[MACE-MPA-0 (machine-learned potential)] ZnPbSSe (space group R3m, rhombohedral): E_f = -0.53 eV/atom
[GGA-PBEsol] In2SbCl (space group Pmn21, orthorhombic), uniaxial [010] strain of -1%: lattice constant a = 4.526 Å, b lattice parameter = 9.154 Å, lattice parameter c = 5.520 Å, density = 5.617 g/cm³, average nearest-neighbor distance = 2.701 Å, shortest In–neighbor distance in the first coordination shell = 2.596 Å
[TPSS] BiSbTe3, atomically thin sheet, uniaxial ΔL/L_0 = -0.75% along the in-plane direction orthogonal to a shortest lattice vector: calculated lowest direct bandgap = 1.070 eV
[DFT-LDA] cuprite cuprous oxide: lattice constant a = 4.167 Å, density = 6.570 g/cm³, average nearest-neighbor distance = 1.804 Å; vs experimental value: a = 4.27 Å (cuprite, 299 K), density = 6 g/cm³ (cubic)
[GGA-PBE] CsSn2Cl5 (space group I4/mcm), +2% biaxial strain in the (001) plane: cell volume per atom = 33.8 Å³ per atom; vs experimental value: unstrained CsSn2Cl5 (I4/mcm): volume = 30.91 Å³/atom (diffraction)
[PET-OMAD-S (machine-learned potential)] ordered Al0.25Ga0.75Sb0.25P0.75 (space group R3m, rhombohedral) (remark: without LO-TO splitting): highest-frequency Γ mode without LO–TO splitting = 398 cm-1
[PET-OMat-S (machine-learned potential)] ZnCuLa (space group Imm2, orthorhombic) (remark: without LO-TO splitting): highest-frequency Γ mode without LO–TO splitting = 163 cm-1
[PBE+D3(BJ)] silica (SiO2) (space group P6222, hexagonal) (remark: doubtful: it includes the strain energy of another functional's geometry): E_f = -2.81 eV/atom; vs experimental value: SiO2 (low-quartz, P3121): formation enthalpy = -910.6 kJ/mol (298 K)
[r2SCAN+D3(BJ)] ordered Sc0.5In0.25Al0.25N (space group Cm, monoclinic), external pressure of 10 GPa: reciprocal of the direction-averaged inverse hole effective mass = 0.562 m_0
[GGA-PBE] MoCSi (space group I4mm, tetragonal), (001)-plane biaxial strain: -1.6%: calculated energy gap = 0.00 eV
[rSCAN] α-tin: cell volume per atom = 35.5 Å³ per atom; vs experimental value: volume = 34.19 Å³/atom (diffraction)
[GGA-PBEsol] HfIn (space group Pm-3m): density of states within about 0.2 eV of the Fermi energy = 1.261 states/eV per atom, average Fermi velocity = 3.794 10⁵ m/s
[MACE-MPA-0 (machine-learned potential)] GeSi3O8 (space group C2), -0.8% biaxial strain in the (001) plane: cell volume per atom = 15.4 Å³ per atom
[GW (G₀W₀@PBE)] 2H-tin disulfide (space group P-3m1, trigonal): calculated energy gap = 2.14 eV; vs experimental value: band gap = 2.34 eV (indirect absorption edge at 5-300 K)
[PBE+D3] zinc-blende GaP (space group F-43m): bulk modulus B_0 = 82 GPa; vs experimental value: bulk modulus = 88.7 GPa (zincblende)
[HSE] ordered Sn0.25Si0.75O2 (space group P3m1, trigonal): calculated lowest direct bandgap = 5.054 eV
[GFN1-xTB (tight binding)] ordered NiGe0.25Si0.75 (space group Pm, monoclinic) (remark: doubtful: it relaxed to a cell whose proportions differ from the given one's by over 8%): cell volume per atom = 13.8 Å³ per atom
[r²SCAN] Cr3LiK2F12 (space group R-3m, rhombohedral): magnetic moment per atom = 0.50 μ_B/atom
[r²SCAN] Pt6ZrHfB (space group P4mm, tetragonal): density of states within about 0.2 eV of the Fermi energy = 0.285 states/eV per atom
[GGA-PBEsol] MoW2O9 (space group P-3m1, trigonal), (11-20)-plane biaxial strain: +1.2%: lattice constant a = 5.413 Å, lattice parameter c = 6.663 Å, density = 6.032 g/cm³, average nearest-neighbor distance = 1.888 Å, shortest O–neighbor distance in the first coordination shell = 1.879 Å, longest O bond length in the first coordination shell = 1.962 Å
[HSE06@PBE] PbMgO2 (space group P4/nmm, tetragonal), uniaxial [001] strain of +0.8%: calculated energy gap = 2.86 eV
[GGA-PBEsol] spinel cadmium aluminate: cell volume per atom = 10.6 Å³ per atom
[GGA-PBE] NbZrN2 (space group P-6m2, hexagonal), (0001)-plane biaxial strain: -1.5%: lattice constant a = 3.024 Å, lattice parameter c = 5.613 Å, density = 7.924 g/cm³, average nearest-neighbor distance = 2.221 Å, shortest Nb–neighbor distance in the first coordination shell = 2.202 Å, longest Nb bond length in the first coordination shell = 2.202 Å
[GGA-PBE] ordered Hf0.5Ti0.5O2 (space group Pnc2, orthorhombic): cell volume per atom = 11.6 Å³ per atom